crystal & symmetry & case & expt. & method & remark & vacuum work function [eV] \\
\hline
FeSi-type manganese monosilicide(001) slab & - & 4.5 Å thick & - & DFT-LDA & - & 4.4 \\
MoSSe & - & As on the S site in a sheet, 8.33% As substitution & - & PW91 & doubtful & 5.2 \\
HfSSnTe3 & Pm & two-dimensional structure, number of layers: 2 & - & PBE+D3(BJ) & doubtful & 5.3 \\
AgSbTe2 & R-3m & (11-20) surface, 8.6 Å film & - & DFT (PBE) & - & 4.3 \\
palladium nickel germanide PdNiGe2 & Pmn2_1 & (100)-oriented surface, 5.3 Å thick & - & DFT (PBE) & - & 4.2 \\
Ta-Ru-Al compound TaRu2Al & P4/mmm & (110)-oriented surface, 4.4 Å thick & - & DFT (PBE) & - & 4.6 \\
Al & - & (11-20) film, about 10 Å thick, with W for the outermost Al & - & DFT (PBE) & - & 4.6 \\
4Hc-tantalum diselenide & - & two-dimensional structure, number of layers: 4 & TaSe2 (P63/mmc): work function 5.5 eV (film, 4 layers, in-situ ultraviolet photoemission) & r2SCAN meta-GGA & - & 5.6 \\
GeSiW(100) slab & I4mm & 8.1 Å thick & - & DFT (PBE) & - & 4.8 \\
Mo-Ir compound MoIr & R-3m & (10-10)-oriented surface, 6.3 Å thick & - & DFT (PBEsol) & - & 4.7 \\
cobalt hafnium zirconium silicide Co4HfZrSi4 & C2/m & (010)-oriented surface, 5.6 Å thick & - & DFT (PBE) & - & 4.5 \\
C3Hf2NTi2(11-20) slab & R-3m & 7.9 Å thick & - & DFT (PBEsol) & - & 3.7 \\
Mo-Ti compound MoTi & Pm-3m & (110)-oriented surface, 4.4 Å thick & - & DFT (PBEsol) & - & 4.6 \\
TiPtGe2 & Pmn21 & (100) surface, 5.5 Å film & - & r2SCAN meta-GGA & - & 4.5 \\
Li-Ag compound LiAg & I4_1/amd & (001)-oriented surface, 7.5 Å thick & - & PBE+D4 & - & 3.4 \\
NbC & - & (001) film, about 11 Å thick, with Mo for the outermost Nb & - & DFT (PBEsol) & - & 4.4 \\
Co-Fe compound CoFe & Imma & (001)-oriented surface, 11.9 Å thick & - & r2SCAN meta-GGA & - & 4.9 \\
AlN & Fm-3m & (110) surface, 4.3 Å film & AlN (P63mc): work function 4.7 eV & PBE+D4 & - & 4.5 \\
orthorhombic NiGe & Pnma & (010) surface, 6.9 Å film & - & r2SCAN+rVV10 & - & 4.7 \\
TiSi & - & (010) film, about 7 Å thick, with Cu for the outermost Si & - & HSE03 & doubtful: this k-mesh is coarse for a metal & 4.0 \\
Pb2Se2SnTe(100) slab & Immm & 6.5 Å thick & - & r2SCAN meta-GGA & doubtful & 4.2 \\
body-centered cubic niobium(001) slab & - & 14.7 Å thick & work function 4.02 eV (bcc, single crystal, (001) face) & DFT (PBE) & - & 3.6 \\
Ge2SSe & - & Sb on the S site (site 1 of 2) in a sheet, 25% Sb substitution & - & DFT (PBEsol) & - & 4.4 \\
AgCuAl2 & P4mm & (110) surface, 6.0 Å film & - & DFT (PBEsol) & - & 4.4 \\